Crystal; Symmetry; Case; Theory; Remark; Result; experiment
ordered Ta0.5Nb0.5; Cmmm; -; r2SCAN; -; volume per atom 18.1 Å^3/atom; -
W2Mo2SSe7; P3m1; -; r2SCAN+D3(BJ); -; "cell length a 3.283 Å; lattice parameter c 25.92 Å; density 7.856 g/cm³; mean distance to the closest neighbouring atom 2.508 Å"; -
Ca2TiSnO6; Fm-3m; at the lattice parameters of Sr2TiSnO6; AM05; doubtful; hole conductivity effective mass (directional harmonic mean) 1.153 m₀; -
Cu3Au-type PtCu3; -; under 7.5 GPa pressure; PBEsol; doubtful; "density of electronic states g(E) within roughly 0.2 eV on either side of the Fermi level 0.478 states/eV per atom; average electron speed at the Fermi level 5.075 10⁵ m/s"; -
ScTaIr6B; F-43m; -; PBE; -; "density 17.77 g/cm³; mean distance to the closest neighbouring atom 2.248 Å; cell length a 8.038 Å; ⟨dNN⟩ (Ta site, 12-fold coordination) 2.843 Å"; -
ordered GaP0.4As0.6; I-4m2; -0.8% equibiaxial strain in (001); GFN1-xTB (tight binding); -; "strain energy per atom 0.877 meV per atom; mean in-plane stress σ∥ (positive = tensile) -0.765 GPa"; -
YAuCu4; F-43m; -; SevenNet-l3i5 (machine-learned potential); -; bulk modulus B0 122 GPa; -
Fe3Si; Pm-3n; -; WC; doubtful: it includes the strain energy of another functional's geometry; ΔHf -0.30 eV/atom; Fe3Si (Fm-3m): formation enthalpy -103.2 kJ/mol (298 K, calorimetry by Sommer)
NbW2Mo; Pm; uniaxial strain ∥ [100]: +1.5%, transverse dimensions constant; PBE; -; "density of electronic states g(E) within roughly 0.2 eV on either side of the Fermi level 0.426 states/eV per atom; average electron speed at the Fermi level 7.326 10⁵ m/s; strain energy per atom 3.873 meV per atom; uniaxial tensile stress (negative in compression) 5.393 GPa"; -
CuAl3; C2/m; -; LDA; -; volume per atom 14.2 Å^3/atom; -
Ni3In3Sb2; Pmm2; -; PBEsol; doubtful: it includes the strain energy of another functional's geometry; ΔHf 0.07 eV/atom; -
ordered In0.4Al0.6P0.4As0.6; Cm; uniaxial [001] strain of +2.4%; HSE06@PBE; -; calculated E_gap 1.58 eV; -
ordered In0.5Al0.5P; R3m; uniaxial [11-20] strain of +1.2%; HSE03; -; calculated smallest direct gap 2.024 eV; In0.5Al0.5P (zincblende random alloy, F-43m): smallest direct gap 2.6 eV (film, low-temperature optical absorption)
Sb2SeTe2; R3m; -; PBE+D3(BJ); -; volume per atom 29.5 Å^3/atom; Sb2SeTe2 (R-3m): volume 30.32 Å³/atom (302 K, diffraction)
ScNbO4; P-4m2; on the lattice of AlNbO4; LDA; -; calculated E_gap 1.75 eV; ScNbO4 (P2/c): optical gap 4.8 eV (from a fit with excitons, not a Tauc plot, at room temperature, by diffuse reflectance, on a powder)
PtSnV2Se8; P3m1; -; rev-vdW-DF2; -; magnetic moment per atom 0.19 μB per atom; -
alpha-BeCl2; Ibam; +3.6% equibiaxial strain in (001); PBEsol+D3; -; calculated E_gap 6.53 eV; -
SnS2; -; ultrathin sheet, isotropic in-plane strain of +1.5%; PBE+D3(BJ); -; ionization potential 6.86 eV; -
ordered Ga0.25Al0.75N; Pm; +1.5% equibiaxial strain in (001); PBEsol; without LO-TO splitting; highest-frequency Γ mode without LO–TO splitting 711 cm⁻¹; -
PtNiSi; P3m1; -; MACE-MPA-0 (machine-learned potential); -; bulk modulus B0 166 GPa; -
AlGe2TaO6; Fm-3m; -; SevenNet-l3i5 (machine-learned potential); without LO-TO splitting; highest-frequency Γ mode without LO–TO splitting 911 cm⁻¹; -
TaTiCo6Al4; Pmm2; -1.5% equibiaxial strain in (001); PET-OMat-S (machine-learned potential); -; "strain energy per atom 3.028 meV per atom; mean in-plane stress σ∥ (positive = tensile) -2.475 GPa"; -
NbSnS4; P-3m1; -; r2SCAN+D3(BJ); -; ΔHf -0.87 eV/atom; -
InGaAlN3; Imm2; +3.6% equibiaxial strain in (001); PBEsol+D3(BJ); -; calculated smallest direct gap 1.159 eV; -